First-principles data

At the HSEsol level, Cd$_{4}$PbS$_{3}$Se$_{2}$ in I4mm shows a calculated energy band gap of 0.0 eV.
At the DFT (r2SCAN) level, Ti2PdAuGa4 in Amm2 (on the lattice of Sc2PdAuGa4) shows a calculated energy band gap of 0.0 eV.
According to hybrid DFT (HSE06), ordered Sr$_{0.5}$Ca$_{0.5}$Co$_{2}$As$_{2}$ in I422 has a calculated energy band gap of 0.0 eV.
At the hybrid DFT (HSE06) level, ordered W$_{0.25}$Mo$_{0.75}$S$_{0.25}$Se$_{1.75}$ in P3m1 shows a calculated energy band gap of 1.0 eV.
According to revTPSS, wadsleyite (Mg$_{2}$SiO$_{4}$) in Imma has a calculated energy band gap of 4.9 eV. Measurements on Mg2SiO4 (forsterite, Pnma) find a band gap of 7.8 eV.
According to hybrid DFT (HSE06), ordered In$_{0.5}$Ga$_{0.25}$Al$_{0.25}$N in Amm2 has a calculated energy band gap of 1.8 eV.
According to DFT (r2SCAN), Nb4Fe2NiPtSn4 in I-4 has a calculated energy band gap of 0.6 eV.
At the hybrid DFT (HSE06) level, ordered Ba$_{0.8}$Ca$_{0.2}$Te in R$\bar{3}$m shows a calculated energy band gap of 2.3 eV.
At the HSE06+D3(BJ) level, SnZrS2Se2 in C2/m shows a calculated energy band gap of 0.5 eV.
According to DFT-PBEsol, SnSr$_{2}$O$_{4}$ in P4$_{2}$/ncm ([001] axis strained uniaxially by -1%) has a calculated energy band gap of 2.9 eV. As measured, unstrained SnSr2O4 (Cmce) has an optical gap of 4.6 eV (roughly, at an unstated temperature, by optical absorption).
According to DFT (r2SCAN), AgAuCl$_{6}$ in P312 ((0001) in-plane biaxial strain of +0.75%) has a calculated energy band gap of 0.2 eV.
At the MS0 level, BiRhBaO$_{6}$ in P$\bar{3}$1c shows a calculated energy band gap of 0.4 eV.
According to DD-PBE0, PdCs$_{2}$F$_{6}$ in Fm$\bar{3}$m has a calculated energy band gap of 7.8 eV.
At the DFT (LDA) level, RuRhNi3Al5 in P4mm shows a calculated energy band gap of 0.0 eV.
According to hybrid DFT (HSE06), B11 TiAu in P4/nmm (-1% biaxial strain in the (001) plane) has a calculated energy band gap of 0.0 eV.
At the hybrid DFT (HSE06) level, Hg$_{2}$MgSeTe$_{2}$ in Immm shows a calculated energy band gap of 0.0 eV.
At the hybrid DFT (HSE06) level, Al$_{6}$FeGe$_{2}$ in P$\bar{6}$2m shows a calculated energy band gap of 0.0 eV.
According to r2SCAN0, ordered In$_{0.4}$Ga$_{0.2}$Al$_{0.4}$N in I$\bar{4}$m2 has a calculated energy band gap of 3.1 eV.
According to SCAN+rVV10, PdPt in Pmmn has a calculated energy band gap of 0.0 eV.
According to revTPSS, VTi$_{2}$ZrC$_{4}$ in C2/m ((001) in-plane biaxial strain of -3.6%) has a calculated energy band gap of 0.0 eV.
At the DFT (LDA) level, AsTe$_{2}$ in C2/m ([100] axis strained uniaxially by -1%) (remark: doubtful) shows a calculated energy band gap of 0.0 eV.
According to r2SCAN+rVV10, MoTaAsP in Imm2 ([100] axis strained uniaxially by +0.75%) has a calculated energy band gap of 0.0 eV.
At the DFT-PBEsol level, PbSnMo$_{6}$ in Pm$\bar{3}$ shows a calculated energy band gap of 0.0 eV.
According to PBEsol+D3, Mg6S2SeTe3 in P3m1 has a calculated energy band gap of 1.6 eV.
At the evGW@r2SCAN level, Ag$_{3}$La$_{3}$Sb$_{4}$ in I$\bar{4}$3d shows a calculated energy band gap of 1.0 eV.
At the DD-RSH-CAM level, C$_{12}$H$_{10}$Br$_{2}$CdN$_{2}$O$_{4}$ in P$\bar{1}$ shows a calculated energy band gap of 5.2 eV.
At the HISS level, Ga$_{4}$NiCo$_{2}$Y in R$\bar{3}$m ([0001] axis strained uniaxially by -1.5%) shows a calculated energy band gap of 0.0 eV.
At the DFT-PBEsol level, Cu$_{3}$PdPt in Imm2 shows a calculated energy band gap of 0.0 eV.
According to HSE06+D3(BJ), Ga$_{4}$In$_{2}$SeS$_{5}$ in Cm has a calculated energy band gap of 2.0 eV.
According to hybrid DFT (HSE06), La5KS8 in I-4 has a calculated energy band gap of 2.8 eV.
At the r2SCANh level, Mg2Cd4Se5S in P1 shows a calculated energy band gap of 2.3 eV.
According to hybrid DFT (HSE06), V$_{2}$NbTaPbO$_{11}$ in R3m ((0001) in-plane biaxial strain of -1%) has a calculated energy band gap of 3.8 eV.